{"compound": "Al3P2As", "space_group": "Imm2, No. 44", "system": "biaxially strained by +0.5% in the (100) plane", "method": "PET-MAD-S 1.6+D3(BJ) (machine-learned potential)", "volume [A^3/atom]": 21.1}
{"compound": "ferroelectric LiNbO3", "method": "evGW@r²SCAN", "theoretical bandgap [eV]": 5.98, "observed": "optical gap 3.91 eV (UV absorption edge at an absorption coefficient of 20 cm-1)"}
{"compound": "Ti4RuPd", "space_group": "P4/mmm, No. 123", "method": "PET-OMat-S (machine-learned potential)", "softest optical mode frequency at q = 0 (negative if unstable) [cm⁻¹]": 100.2}
{"compound": "Ta8MnMo", "space_group": "P-1, No. 2", "system": "P = 2.5 GPa", "method": "optB88-vdW", "electronic density of states near the Fermi level (within about 0.2 eV) [states/eV per atom]": 0.912}
{"compound": "NaAuICl", "space_group": "R3m", "method": "DFT (r2SCAN)", "remark": "without LO-TO splitting", "maximum zone-center phonon frequency (no LO-TO splitting) [cm⁻¹]": 303}
{"compound": "Nb3CuAu2Zn6", "space_group": "Cmmm, No. 65", "system": "ε_[010] = -3.6%, uniaxial", "method": "DFT (r2SCAN)", "distance from Cu to its farthest first-shell neighbor [Å]": 2.755, "mean transverse normal strain [%]": 1.565}
{"compound": "CsCaP", "space_group": "P4/nmm", "method": "optB88-vdW", "electron effective mass m* [m_e]": 0.33}
{"compound": "InVO4", "space_group": "I41/a, No. 88", "method": "hybrid DFT (HSE06)", "theoretical lowest direct bandgap [eV]": 3.378}
{"compound": "Cs4PI", "space_group": "R-3m, No. 166", "method": "DFT (r2SCAN)", "remark": "without LO-TO splitting", "maximum zone-center phonon frequency (no LO-TO splitting) [cm⁻¹]": 177}
{"compound": "LaCa4Mg", "space_group": "P4/mmm", "method": "GAM", "volume [A^3/atom]": 38.2}
{"compound": "Bi2Se3", "space_group": "R-3c, No. 167", "method": "hybrid DFT (HSE06)", "volume [A^3/atom]": 31.3, "observed": "Bi2Se3 (R-3m): volume 28.38 Å³/atom (diffraction)"}
{"compound": "Hf2N2Se", "space_group": "Immm, No. 71", "method": "DFT (r2SCAN)", "volume [A^3/atom]": 17.3}
{"compound": "Ta2WNb", "space_group": "F-43m, No. 216", "method": "DFT (r2SCAN)", "electronic density of states near the Fermi level (within about 0.2 eV) [states/eV per atom]": 1.023, "mean Fermi velocity ⟨vF⟩ [10⁵ m/s]": 6.262, "arithmetic mean of the Voigt and Reuss shear moduli [GPa]": 64.83, "VRH-averaged elastic modulus E [GPa]": 177.2, "elastic constant C11 [GPa]": 323.3, "elastic constant C12 [GPa]": 171.7}
{"compound": "MgCd2Sc6In3", "space_group": "C2/m, No. 12", "method": "DFT (PBEsol)", "formation energy from the elements [eV atom⁻¹]": -0.39}
{"compound": "Ti3N4", "space_group": "I-43d, No. 220", "system": "in the unit cell of Zr3N4", "method": "mBJ", "theoretical lowest direct bandgap [eV]": 0.886}
{"compound": "ordered Mg0.5Zn0.5Se0.5S0.5", "space_group": "P1, No. 1", "method": "DFT (r2SCAN)", "distance from S to its farthest first-shell neighbor [Å]": 2.492}